We ran DFT (PBEsol) on ZrTiO4 [No. 109] (external pressure of 3 GPa) and found that its a-axis lattice constant is 6.646 angstrom, its c is 6.178 angstrom, its theoretical density is 4.944 g/cm³, its average nearest-neighbour interatomic distance is 1.958 angstrom, its shortest Zr nearest-neighbour distance is 2.050 angstrom and its longest Zr–X distance (X = first-shell neighbor) is 2.091 angstrom. Measurements on ZrTiO4 (orthorhombic, Pbcn) at ambient pressure find a density of 5.15 g/cm³ (theoretical density from unit cell).

We ran DFT (PBEsol) on Co9ZnGa2 [No. 123] (in the Cu9ZnGa2 lattice) and found that its N(E) within ~0.4 eV of E_F is 1.486 states/eV per atom, its DOS spin polarization near E_F is -81.55 % and its largest atomic spin magnetic moment is 1.614 μ_B.

We ran DFT (PBEsol) on MgPt4Zn3 [I4/mmm] (-2.4% biaxial strain in the (100) plane) and found that its calculated E_gap is 0.0 eV.

When K2LaYO4 [No. 10] is calculated with HSE06 hybrid DFT, the volume per atom is 17 Å³ per atom.

When MnNi3Co3Pt [No. 99] is calculated with HSE06 hybrid DFT (remark: doubtful: the cell isn't fully relaxed), the N(E) within ~0.2 eV of E_F is 0.244 states/eV per atom, the DOS spin polarization near E_F is -24.48 % and the largest atomic spin magnetic moment is 4.175 μ_B.

We ran r2SCAN+rVV10 on TaCoSi [No. 216] (in the WCoSi lattice) and found that its largest atomic spin magnetic moment is 0.000 μ_B.

When SnO2 [No. 12] is calculated with DFT (PBEsol), the θ_D from the mean sound velocity is 402.0 K. In the lab, SnO2 (P42/mnm) shows a Debye temperature of 555 K (single crystal, from elastic constants, from ultrasonic elastic constants).

When rock-salt LuBi [No. 225] (-1% [001] uniaxial strain) is calculated with DFT (PBEsol), the theoretical density is 11.15 g/cm³, the average nearest-neighbour interatomic distance is 3.036 angstrom, the shortest Lu nearest-neighbour distance is 3.036 angstrom, the longest Lu–X distance (X = first-shell neighbor) is 3.069 angstrom and the average Poisson strain is 0.096 %.

We ran HSE06+D3 on LiCdI3 [C2/m] (+0.8% uniaxial strain along [100]) and found that its volume per atom is 38 Å³ per atom.

When ScMnNS [No. 123] is calculated with mBEEF, the calculated E_gap is 0.0 eV.

When GeAsS3 [No. 12] (in the SiAsS3 lattice) is calculated with r2SCAN+rVV10, the average nearest-neighbour interatomic distance is 2.279 angstrom and the average nearest-neighbor distance at the 4-coordinate Ge site is 2.222 angstrom.

We ran r2SCAN+rVV10 on Ni4GaSn2Sb [I4/mmm] and found that its formation energy from the elements is 0.1 eV per atom.